Q: What does PBEsol+DMFT give for ZrVS2Se2 (C2/m)?
A: The largest long-lived d-shell local moment in the paramagnetic state is 0.969 Bohr magnetons, the largest equal-time local magnetic moment of any d shell is 1.964 Bohr magnetons and the mass enhancement factor is 1.786.

Q: What does BLYP give for TiC (P6_3/mmc)?
A: The N(E) within ~0.2 eV of EF is 0.268 states/eV per atom, the Fermi-surface average of vF is 4.036 10⁵ m/s, the Voigt–Reuss–Hill shear modulus is 126.5 GPa, the VRH Young's modulus is 315.5 GPa, the energy relative to the rock-salt phase is 404.7 meV atom⁻¹ and the Poisson's ratio (Hill) is 0.247.
In the lab, TiC (Fm-3m) shows a shear modulus of 186 GPa (single crystal, 298 K, carbon-deficient, C/Ti 0.91) and a Young's modulus of 460 GPa (sound velocity). In the lab, TiC (face centered cubic, Fm-3m) shows a Poisson's ratio of 0.19.

Q: What does DFT-PBEsol give for SrCaSSe (R3m)?
A: The formation energy per atom is -2.11 eV/atom.

Task: estimate the hybrid DFT (HSE06) result for SnCd2Se3S (Cm) (+2.4% uniaxial deformation along [001]).
Answer: cell length a 8.662 Å, unit-cell parameter b 8.482 Å, lattice parameter c 7.156 Å, crystal density 4.875 g/cm³, average nearest-neighbour interatomic distance 2.510 Å and minimum first-shell distance around Cd 2.567 Å

Q: What does rev-vdW-DF2 give for 1T-TiSe2 (P-3m1)?
A: The average volume per atom is 21.4 Å³/atom.
Experimentally, it has a volume of 21.80 Å³/atom (diffraction).

Q: What does DFT (r2SCAN) give for Ru3MoTi4 (P4/mmm)?
A: The N(E) within ~0.2 eV of EF is 0.574 states/eV per atom.

Task: estimate the HISS result for RuOsZr8 (P-1).
Answer: theoretical electronic band gap 0.00 eV

Q: What does r2SCAN+rVV10 give for SnHgS (Cmcm) (P = 1.5 GPa)?
A: The largest Hg–ligand distance in the first coordination shell is 2.911 Å and the ΔV/V0 is -5.104 %.

Q: What does GW (G₀W₀@PBE) give for GaN (P6_3/mmc)?
A: The theoretical electronic band gap is 2.49 eV.
In the lab, GaN (wurtzite, P63mc) shows a band gap of 3.39 eV (298 K).

Q: What does hybrid DFT (HSE06) give for NiCo3Mn4 (Amm2) (keeping the Ti4Co3Ni lattice)?
A: The theoretical electronic band gap is 0.00 eV.

Task: estimate the PET-OMAD-S (machine-learned potential) result for CuLaSrS3 (Cmcm) (+0.8% uniaxial deformation along [010]).
Answer: ΔE vs. the undeformed cell 0.184 meV atom⁻¹ and uniaxial stress (tension positive) 0.322 GPa

Task: estimate the SevenNet-0+D3(BJ) (machine-learned potential) result for AgH4C2N3S2 (P2_1/c).
Answer: formation energy per atom -0.20 eV/atom

Task: estimate the PET-OMat-S (machine-learned potential) result for Pt8Ti (I4/mmm) (+1% uniaxial deformation along [001]).
Answer: average volume per atom 15.5 Å³/atom
Experiment gives unstrained Pt8Ti (I4/mmm) a volume of 14.96 Å³/atom (diffraction).

Q: What does HSE06+D3(BJ) give for C16H6N4O4 (P2_1) (P = 3 GPa) (remark: doubtful: the cell isn't fully relaxed)?
A: The theoretical direct band gap is 2.083 eV.

Q: What does DFT-PBEsol give for Pb3S2Te (C2/m) (ordered C2/m structure)?
A: The formation energy per atom is -0.46 eV/atom.

Task: estimate the PBE0 result for Cu2Mg2Ca3P4 (P-3m1).
Answer: theoretical direct band gap 2.673 eV and median optical transition energy 5.313 eV

Task: estimate the DFT (r2SCAN) result for CaBAsO5 (P3_121).
Answer: CBM effective mass 0.54 m_0

Task: estimate the DFT (r2SCAN) result for Ba2PbWO6 (C2/m).
Answer: average volume per atom 16.2 Å³/atom

Task: estimate the DFT (r2SCAN) result for GaInAg2Pt4 (P4/mmm) ((001) biaxial strain, ε = +2%).
Answer: strain along the (001) plane normal -2.618 %

Task: estimate the rVV10 result for C7H3ClN2O2 (P-1) ((001) biaxial strain, ε = +2.25%).
Answer: average volume per atom 12.5 Å³/atom
When unstrained C7H3ClN2O2 (P-1) is measured, the volume is 12.91 Å³/atom (294 K, diffraction).

Task: estimate the hybrid DFT (HSE06) result for AgMg2F5 (Cmcm) ((001) biaxial strain, ε = -1%).
Answer: cell length a 3.858 Å, unit-cell parameter b 10.21 Å, lattice parameter c 10.19 Å, crystal density 4.162 g/cm³, average nearest-neighbour interatomic distance 2.032 Å and minimum first-shell distance around Ag 2.410 Å

Q: What does DFT-PBEsol give for MnNF (Pmn2_1) (P = 2 GPa) (remark: doubtful: it relaxed to a cell whose proportions differ from the given one's by over 8%)?
A: The average volume per atom is 9.5 Å³/atom.

Q: What does PET-OMat-S (machine-learned potential) give for GeSi4C4Sn (I-4)?
A: The compression modulus is 153 GPa.

Task: estimate the HSE06+D3 result for PtSnZrSe6 (P3m1).
Answer: theoretical electronic band gap 0.58 eV